Simulation summary

| compound | symmetry | case | experiment | functional | remark | result |
|---|---|---|---|---|---|---|
| monoclinic AsNbP | C2/m, No. 12 | (100) surface, 15.8 Å thick layer | - | r²SCAN | - | DOS near EF (about ±0.2 eV) 0.171 states/eV per atom |
| trigonal Cd₃S₂Se | P-3m1, No. 164 | N_S center, 1 out of 8 | - | r²SCAN | - | a-axis lattice constant 3.858 Å; length of lattice vector c 9.598 Å; ⟨d⟩ from the doped site to its 6 NNs 2.415 Å; per-atom volume change ΔV/V0 -2.540 % |
| rhombohedral Sb₂SeTe₂ | R3m, No. 160 | two-dimensional crystal, 2 layers thick | bulk Sb2SeTe2 (alloy, R-3m): band gap 0.38 eV (4.2 K, infrared transmission) | r2SCAN+D3(BJ) | - | theoretical direct gap Eg,dir 0.504 eV |
| rhombohedral sodium lithium niobium oxide (NaLiNb₂O₆) | R3, No. 146 | - | - | GGA-PBE | - | V/N 11.8 Å^3/atom |
| trigonal ordered Sn₀.₂₅Si₀.₂₅Ge₀.₅ | P3m1, No. 156 | V_Ge× center (site 2 of 4), 32 atoms/cell | - | GGA-PBE | - | average nearest-neighbor outward relaxation at the defect site -0.252 Å; maximum host-atom displacement 0.301 Å |
| trigonal Cd₄HgMg₃S₄Se₄ | P3m1, No. 156 | - | - | GGA-PBEsol | - | mass per unit volume 4.707 g cm⁻³; average distance from each atom to its closest neighbor 2.507 Å; a-axis lattice constant 8.361 Å; length of lattice vector c 6.801 Å; average nearest-neighbor distance around Mg (CN = 4) 2.525 Å; average nearest-neighbor distance around Hg (CN = 4) 2.620 Å |
| monoclinic zirconium tin selenide (ZrSn₂Se₆) | C2/m, No. 12 | two-dimensional crystal, layer count 1 | - | LDA | doubtful: the gap is so narrow that the bands may be crossed or inverted | theoretical direct gap Eg,dir 0.649 eV |
| MnP₂S₅SeSn | - | two-dimensional crystal | - | MACE-MPA-0 (machine-learned potential) | doubtful: the cell and its end members may not have kept one structure | E_mix (reference: MnP₂SnS₆ and MnP₂SnSe₆ sheets of the same type) -0.048 meV per atom |
| monoclinic titanium iridium silicide (TiIrSi₂) | P2₁/m, No. 11 | (001) surface, 6.0 Å thick layer | - | r²SCAN | - | DOS near EF (about ±0.2 eV) 0.770 states/eV per atom |
| monoclinic intermetallic PtCu | C2/m, No. 12 | (100) surface, 14.6 Å thick layer | - | PET-MAD-S 1.6 (machine-learned potential) | - | surface energy γ 2.00 J/m^2 |
| trigonal strontium gallium tin hydride (SrGaSnH) | P3m1, No. 156 | P_Sn center, 1 out of 9 | - | PBE+D3 | doubtful | total spin moment per cell 0.000 Bohr magnetons; maximum local spin moment 0.000 Bohr magnetons |
| rhombohedral ordered Mg₀.₅Zn₀.₅O | R-3m, No. 166 | (11-20) surface, 4.6 Å thick layer | - | rigid-ion Morse (force field) | - | surface energy γ 2.01 J/m^2 |